Formula  Space group  System  Method  Remark  Volume [Å³/atom]  measured
GdCuO2  P6_3/mmc  at 1.5 gigapascals  PBEsol  -  15.5  -
SiC (carborundum)  Cmmm  -  r2SCAN+D3(BJ)  -  14.3  SiC (R3m): volume 10.34 Å³/atom (diffraction)
SrNbO2  R-3m  -  PET-OMat-S (machine-learned potential)  -  13.3  -
TiNbC  R3m  -  PBEsol  -  13.3  -
HfTeSe  C2/m  at 4 gigapascals  LDA  -  23.8  -
Ba2PtCu  R3m  -  PBEsol  -  34.8  -
SrCoSi  P4/nmm  -  MACE-MPA-0 (machine-learned potential)  -  22.6  -
Cd8SSe7  P3m1  -  Stillinger-Weber (force field)  -  27.3  -
In2GaAs2Sb  Cm  -  PBEsol  -  28.2  -
Y3PdAg2  P4/mmm  -  MACE-MPA-0 (machine-learned potential)  -  23.5  -
BaNi3  R-3m  ε_[0001] = -1%, uniaxial  r2SCAN  -  19.0  -
Mn2CoIn  F-43m  -  mBEEF  not the ground state  14.7  -
Nb2O2IBr3  P1  -  HSE06+D3(BJ)  -  22.9  -
CsZnI3  Cmc2_1  at 3 gigapascals  PBEsol  -  34.9  -
ZrRhPdAl  F-43m  -  PET-MAD-S 1.6 (machine-learned potential)  -  16.1  -
LiSeO3F  C2/m  -  SevenNet-l3i5+D3(BJ) (machine-learned potential)  -  13.9  -
TaNb3S8  C2/m  -  LDA  -  17.6  -
CrCo2In  I4/mmm  -  HSE06  doubtful  15.7  -
Rb2PdTe2  Immm  -  PBEsol  -  34.3  -
Na3BiSe4  I-42m  -  PBEsol  -  33.3  -
SnGe  P3m1  at 4.5 GPa  HSE12s  -  26.9  -
Ba2TlVO6  Fm-3m  -  SevenNet-l3i5 (machine-learned potential)  -  14.6  -
BaBe2P2  I4/mmm  -  PBEsol  -  17.5  -
Heusler MnPd2In  -  at 10 gigapascals  LDA  -  14.4  -